Calculated properties

HSE06 predicts that copper iron disulfide (CuFeS₂) (I4̄, tetragonal) has a total magnetic moment per atom of 0.00 μB/atom. PBEsol predicts that CuBiO₂ (copper bismuth oxide) (P2₁/m, monoclinic) ((001)-plane biaxial strain: -2.25%, cell clamped out of plane) has an energy relative to the unstrained structure of 8.114 meV atom⁻¹ and an average in-plane stress (σ_xx + σ_yy)/2 (tensile > 0) of -3.401 GPa. HSE06+D3(BJ) predicts that FeV2S6 (C2/m) has a calculated band gap E_g of 0.00 eV. optB88-vdW gives Fe₃As (iron arsenide) (Pm3̄m, cubic) a DOS within ~0.2 eV of E_F of 0.997 states/eV per atom, a mean Fermi velocity ⟨v_F⟩ of 2.871 10⁵ m/s, a near-E_F spin polarization of -21.69 %, a G_VRH of 41.92 GPa, a Young's modulus E in the Hill approximation of 113.1 GPa and a c11 of 152.0 GPa. M06-SX predicts that Fr₂PtH₄ (francium platinum hydride) (I4/mmm, tetragonal) has a calculated band gap E_g of 3.28 eV. SOGGA predicts that LaNiO₃ (lanthanum nickel oxide) (Imma, orthorhombic) ((001) plane strained biaxially by -3%) has a mean atomic volume of 10.5 Å^3/atom. As measured, unstrained LaNiO3 (R-3c) has a volume of 11.25 Å³/atom (diffraction). GW (G0W0@r²SCAN) gives CuCd₂GaS₄ (copper cadmium gallium sulfide) (Pmn2₁, orthorhombic) (same cell size and shape as CuCd₂GaSe₄) a calculated band gap E_g of 0.94 eV. EAM (force field) predicts that Fe₅Pt₄Ni intermetallic (P4/mmm, tetragonal) (ε_[001] = +1.5%, uniaxial) has a mean atomic volume of 12.5 Å^3/atom. LDA gives MnFePtNi intermetallic (Pmmm, orthorhombic) (4.5 GPa) a DOS within ~0.4 eV of E_F of 1.099 states/eV per atom and a maximum local spin moment of 2.806 Bohr magnetons. PBEsol predicts that Cd₄SnS₄Te (R3m, rhombohedral) has a crystal density of 6.274 g/cm³, an avg. NN distance r_NN of 2.754 Å, a unit-cell parameter a of 3.948 Å, a lattice parameter c of 48.48 Å and a mean bond length between the Cd site and its 6 nearest neighbours of 2.765 Å. PBEsol+DMFT predicts that Pd₂Se₃ (palladium selenide) (R3̄m, rhombohedral) (3 GPa) has a largest local d moment surviving at long times in the paramagnet of 0.041 Bohr magnetons, a largest instantaneous d-shell magnetic moment of 0.914 Bohr magnetons and a quasiparticle mass renormalization of 1.057. MACE-MPA-0 (machine-learned potential) predicts that Au₄MnTe₄ (gold manganese telluride) (I4̄2m, tetragonal) has an enthalpy of formation of -0.08 eV/atom. revPBE0 gives zinc(II) sulfide (ZnS) (P6₃mc, hexagonal) a calculated minimum direct band gap of 4.133 eV. Measurements on ZnS (sphalerite, F-43m) find a band gap of 3.6 eV. r²SCAN+D3(BJ) predicts that Hf₃PtS₈ (hafnium platinum sulfide) (P3̄m1, trigonal) has a crystal density of 6.412 g/cm³, an avg. NN distance r_NN of 2.496 Å, a unit-cell parameter a of 3.597 Å, a lattice parameter c of 22.81 Å and a mean bond length between the S site and its 3 nearest neighbours of 2.496 Å. r²SCAN gives ordered W₁.₅Mo₀.₅Si (Fmm2, orthorhombic) a DOS within ~0.2 eV of E_F of 0.574 states/eV per atom. HSE06+BSE predicts that CdTeMoO₆ (P4̄2₁m, tetragonal) (ε_[110] = +3%, uniaxial) has a lowest direct exciton binding energy of 0.784 eV, a lowest bright exciton energy of 3.652 eV and an index of refraction at 589 nm (excitons included) of 2.374.